crystal, space group, case, theory, remark, result, experiment
half-Heusler niobium iron antimonide, -, -, PBEsol+U, -, softest optical mode frequency at q = 0 (negative if unstable) 208.8 cm-1, -
Co2FeCrN4, Cm, -, LDA, -, density of electronic states g(E) within roughly 0.2 eV on either side of the Fermi level 0.718 states/eV per atom, -
rock-salt mercury(II) sulfide, -, -, r2SCAN, without LO-TO splitting, maximum zone-center phonon frequency (no LO-TO splitting) 126 cm-1, HgS (P3121): highest zone-centre phonon = 342 cm⁻¹ (Raman and infrared spectroscopy)
K4CdAsP, R3m, -, PET-OMat-S+D3(BJ) (machine-learned potential), without LO-TO splitting, maximum zone-center phonon frequency (no LO-TO splitting) 328 cm-1, -
ZnHgMgTe3, C2221, -, SevenNet-l3i5+D3(BJ) (machine-learned potential), -, shear modulus (VRH average) 13.50 GPa; Young's modulus (Voigt–Reuss–Hill average) 36.50 GPa; maximum zone-centre phonon frequency ω_max of the modelled cell 260.8 cm-1; energy relative to the Imm2 ordering 0.388 meV per atom, -
MgZnNF, P-6m2, -, SevenNet-0 (machine-learned potential), -, bulk elastic modulus 114 GPa, -
hexagonal-diamond germanium, -, -, GFN1-xTB (tight binding), -, average volume per atom 24.4 Å³ per atom, "Ge (Fd-3m): volume = 22.64 Å³/atom (298 K, diffraction)"
In3I2Br, P-6m2, -, MS2, -, average electron effective mass 0.39 mₑ, -
BCT-zinc monoxide, -, -, LDA, -, average volume per atom 11.9 Å³ per atom, "ZnO (P63mc): volume = 11.90 Å³/atom (293 K, diffraction)"
WZ indium monophosphide, -, -, MACE-MPA-0 (machine-learned potential), without LO-TO splitting, maximum zone-center phonon frequency (no LO-TO splitting) 319 cm-1, "InP (zinc blende, F-43m): highest zone-centre phonon = 305 cm⁻¹ (single crystal, 300 K, Raman scattering)"
InSbNi2O6, R3, (0001) in-plane biaxial strain of -3%, PBEsol, -, average volume per atom 10.6 Å³ per atom, -
lanthanum aluminium oxide, I4/mcm, "uniaxial [001] strain of +3%, laterally clamped", PBE, -, softest optical mode frequency at q = 0 (negative if unstable) -44.19 cm-1, -